[PET-OMat-S (machine-learned potential)] TiTaMo2 in P4mm: volume per atom = 16.5 Å3/atom
[BEEF-vdW] AlPtO₄ in Pmmm: volume per atom = 10.4 Å3/atom
[r²SCAN] FeCaC in P4/nmm: volume per atom = 16.0 Å3/atom
[PET-OMat-S (machine-learned potential)] HfY₄C₃N₂ in Cm: volume per atom = 14.9 Å3/atom
[r²SCAN] Al₆N₂P₃As in Cm: volume per atom = 16.8 Å3/atom
[GGA-PBEsol] KNa2LaI6 in R3: volume per atom = 42.1 Å3/atom
[HSE] RbK7H2Cl2Br4 in Cm: volume per atom = 33.4 Å3/atom
[r²SCAN] Cd₂NaKSb₂ in P3̄m1: volume per atom = 30.3 Å3/atom
[PET-OMat-S (machine-learned potential)] Pd₅Ir₄ in I4/mmm: volume per atom = 14.8 Å3/atom
[SevenNet-0 (machine-learned potential)] VMgN₂ in R3̄m: volume per atom = 9.7 Å3/atom
[r²SCAN] GaB₂As₂Sb in Imm2: volume per atom = 17.8 Å3/atom
[r2SCAN+D3(BJ)] KGeF₂Cl in P2₁/m: volume per atom = 21.4 Å3/atom
[r²SCAN] SrCa2Zn2 in I4/mmm: volume per atom = 31.7 Å3/atom
[r²SCAN] Sc₂FeGe₂ in Immm: volume per atom = 17.5 Å3/atom
[PET-OMAD-S (machine-learned potential)] ZnGaSc₆ in Amm2: volume per atom = 20.3 Å3/atom
[GGA-PBEsol] In₂Ni₂Sr in C2/m: volume per atom = 20.7 Å3/atom
[PET-OMat-S (machine-learned potential)] In₂NiPt₃La₂ in P3m1: volume per atom = 21.8 Å3/atom
[GGA-PBEsol] GeSb3 in R-3m: volume per atom = 27.3 Å3/atom
[GGA-PBEsol] BiPd₄Pt in C2/m: volume per atom = 16.1 Å3/atom
[SevenNet-l3i5 (machine-learned potential)] AlCo₂Zr₂ in Immm: volume per atom = 16.2 Å3/atom
[r²SCAN] Y4Cu4O4Se3S in I4mm: volume per atom = 16.1 Å3/atom
[r²SCAN] RhCoRu₂Hf₈ in I4/mmm: volume per atom = 18.3 Å3/atom
[r²SCAN] Cd2HgS3 in Imm2: volume per atom = 25.7 Å3/atom
[r²SCAN] Ba2DySbO6 in Fm-3m: volume per atom = 15.1 Å3/atom [experimental value: volume 14.98 Å³/atom (diffraction)]
[r²SCAN] NbIn₂PO₈ in Amm2: volume per atom = 13.4 Å3/atom
[rVV10] CdPb₂O₂BrCl in P1̄: volume per atom = 23.0 Å3/atom
[PET-OMat-S (machine-learned potential)] ordered Mo₀.₈₇₅W₀.₁₂₅N in C2/m: volume per atom = 10.1 Å3/atom
[GGA-PBEsol] CuO in P42/mmc: volume per atom = 10.7 Å3/atom [experimental value: CuO (C2/c): volume 10.11 Å³/atom (diffraction)]
[GGA-PBEsol] NiCo₃Mo₄Ge₄ in Pm: volume per atom = 13.1 Å3/atom
[GGA-PBEsol] BaCaSb in P4/nmm: volume per atom = 35.6 Å3/atom
[r²SCAN] BiNa₂Cs in P3̄m1: volume per atom = 39.4 Å3/atom
[Stillinger-Weber (force field)] ordered HgS₀.₅Se₀.₅ in I4̄2d: volume per atom = 26.6 Å3/atom